orthorhombic Zn in Fmmm, #69
functional: PET-MAD-S 1.6 (machine-learned potential)
remark: doubtful: it relaxed to a cell whose proportions differ from the given one's by over 8%
V/N: 15.2 Å³ per atom
expt.: Zn (P63/mmc): volume 15.21 Å³/atom (diffraction)

Cs2Pb2ClBr5 in Fmm2
functional: DFT-LDA
theoretical smallest valence-to-conduction band gap at the same k-point: 1.546 eV

trigonal MnCuTe2 in P-3m1, #164
functional: RPBE
remark: without LO-TO splitting
highest Γ-point phonon frequency: 165 cm-1

monoclinic TiMnSi2 in P21, #4, +1% uniaxial strain along [001], other dimensions held
functional: GGA-PBEsol
DOS within ~0.2 eV of EF: 0.634 states/eV per atom
spin polarization near the Fermi level: 5.67 %
largest on-site spin moment: 0.639 Bohr magnetons
energy difference ΔE with respect to the unstrained lattice: 1.017 meV/atom
uniaxial stress (tension positive): 2.721 GPa

rhombohedral ordered CdSe0.2Te0.8 in R3m, #160
functional: PET-OMat-S (machine-learned potential)
elastic modulus C44: 11.70 GPa
Poisson's ratio νH in the Hill approximation: 0.333
speed of sound (longitudinal, polycrystalline): 3.147 km s⁻¹
transverse elastic wave velocity in the polycrystal: 1.574 km s⁻¹
Debye temperature (elastic): 160.6 K

trigonal NbWS3Se in P3m1, #156, -0.8% biaxial strain in the (0001) plane
functional: DFT-LDA
DOS within ~0.2 eV of EF: 0.438 states/eV per atom

cubic ordered Zn0.5Cd0.5Ga2O4 in F-43m, #216, at 2.5 GPa
functional: HSE06@PBE
theoretical band-gap energy: 3.69 eV

hexagonal ordered Ge0.5Si0.5C in P-6m2, #187
functional: vdW-DF-cx
electron effective mass m*: 0.39 m_e

cubic CsGeI3 in Pm-3m
functional: GGA-PBEsol
a: 5.836 Å
crystal density: 4.897 g/cm³
mean distance to the closest neighbouring atom: 3.160 Å
expt.: a = 6.05 Å (cubic perovskite, 573 K)

SiGe in R-3m, -0.75% biaxial strain in the (0001) plane
functional: GFN1-xTB (tight binding)
remark: doubtful: the gap is so narrow that the bands may be crossed or inverted
theoretical band-gap energy: 0.13 eV
expt.: Si0.5Ge0.5 (alloy, amorphous): optical gap 1.45 eV (film, hydrogenated a-Si,Ge:H, about 50 at.% Ge, glow discharge, Tauc plot)

trigonal ordered Sn0.5Si4.5C in P3, #143, -2% biaxial strain in the (0001) plane
functional: GGA-PBE
V/N: 16.9 Å³ per atom

monoclinic Ba3Cd2As4 in C2/m, #12
functional: GGA-PBE
d_min(Ba–first shell): 3.308 Å
distance from Ba to its farthest first-shell neighbor: 4.063 Å

wolframite-type FeWO4, no spin
functional: GGA-PBEsol
remark: doubtful: it includes the strain energy of another functional's geometry
E − EFM (reference started ferromagnetic): 514.8 meV per Fe atom

TaNbC2 in P3m1, on the lattice of TaNbN2
functional: r²SCAN
DOS within ~0.2 eV of EF: 0.612 states/eV per atom
average electron speed at the Fermi level: 4.216 10⁵ m/s

orthorhombic HfNbGeO6 in Imm2, #44
functional: GGA-PBE
V/N: 10.5 Å³ per atom

orthorhombic TiMo3Ru4 in Cmmm, #65
functional: GGA-PBE
crystal density: 10.43 g/cm³
mean distance to the closest neighbouring atom: 2.602 Å
a: 6.858 Å
unit cell dimension b: 11.77 Å
c-axis lattice parameter: 2.920 Å
mean bond length between the Mo site and its 14 nearest neighbours: 2.886 Å

monoclinic ordered Ba0.5Ca0.5HfO3 in Pm, #6, +1.5% uniaxial strain along [010]
functional: GGA-PBEsol
remark: doubtful
hole conductivity effective mass (directional harmonic mean): 1.716 m_e

trigonal SnSi5C6 in P3m1, #156
functional: GW (G0W0 from PBEsol)
theoretical band-gap energy: 1.62 eV

tetragonal Ga2AsBi in P-4m2, #115, at 1.5 GPa
functional: DFT-LDA
DOS within ~0.2 eV of EF: 0.393 states/eV per atom
average electron speed at the Fermi level: 10.57 10⁵ m/s

tetragonal Ba2InTaO6 in P4/mmm, #123
functional: PET-MAD-S 1.6 (machine-learned potential)
elastic modulus C44: 76.39 GPa
Poisson's ratio νH in the Hill approximation: 0.250
speed of sound (longitudinal, polycrystalline): 5.829 km s⁻¹
transverse elastic wave velocity in the polycrystal: 3.365 km s⁻¹
Debye temperature (elastic): 457.1 K

tetragonal Mg2CdBiCl3 in P4/mmm, #123
functional: PET-OMAD-S (machine-learned potential)
E_form: -0.94 eV per atom

tetragonal ordered SrTi0.5Zr0.5O3 in P4/mcc, #124
functional: PBE0
theoretical band-gap energy: 4.86 eV

orthorhombic ordered Sn1.5Si1.5Ge2C in Pmm2, #25
functional: GGA-PBEsol
V/N: 19.9 Å³ per atom

zinc blende ScN
functional: MACE-MPA-0 (machine-learned potential)
Voigt–Reuss–Hill shear modulus: 40.68 GPa
VRH-averaged elastic modulus E: 111.4 GPa
elastic modulus C11: 174.6 GPa
elastic modulus C12: 125.4 GPa
elastic modulus C44: 57.00 GPa